| compound | space group | case | measured | theory | result |
|---|---|---|---|---|---|
| Cd4As2Br3 | Pa-3 | structure from r2SCAN with the rVV10 vdW correction | - | LC-ωPBE | theoretical direct band gap 6.42 eV |
| layered perovskite RuSr2O4 | I4/mmm | - | volume = 13.63 Å³/atom (295 K, diffraction) | r²SCAN | volume per atom 13.7 A^3/atom |
| half-Heusler SnNiTi | F-43m | - | - | r²SCAN+D4 | theoretical bandgap energy 0.55 eV |
| Fe4PrP12 | Im-3 | - | - | PBE+U | second-order elastic constant C33 292 GPa; second-order elastic constant C44 122 GPa; second-order elastic constant C66 117 GPa |
| pyrite-type RuS2 | Pa-3 | - | volume = 14.72 Å³/atom (diffraction) | GGA-PBE | volume per atom 15.0 A^3/atom |
| alpha-IrV | - | - | - | r²SCAN-L | formation energy from the elements -0.56 eV per atom |
| zircon-type LuPO4 | - | - | volume = 11.45 Å³/atom (diffraction) | GGA-PBE | volume per atom 11.8 A^3/atom |
| double perovskite TiMgLa2O6 | - | - | a = 5.564 Å (powder XRD, on the paper's own axes) | vdW-DF3-opt2 | lattice constant a 5.551 Å; b-axis length 5.590 Å; c 9.608 Å; angle between the a and c axes 125.20 ° |
| orthorhombic Ag2SO4 | - | - | optical gap = 3.86 eV (at room temperature, by diffuse reflectance, on a polycrystalline sample) | HSE | theoretical bandgap energy 3.10 eV |
| Pt2Tm | Fd-3m | - | a = 7.556 Å (MgCu2 type (C15)) | B3LYP | lattice constant a 7.698 Å |
| A15 SnV3 | - | - | - | HSE | theoretical direct band gap 0.36 eV |
| A15 Nb3Ge | Pm-3n | - | volume = 17.25 Å³/atom (diffraction) | r²SCANh | volume per atom 16.9 A^3/atom |